formula & symmetry & theory & average volume per atom [Å³ per atom] & experimental value \\
\hline
Ag3PS4 & I-42m & r2SCAN meta-GGA & 21.6 & Ag3PS4 (Pmn21): volume = 21.32 Å³/atom (diffraction) \\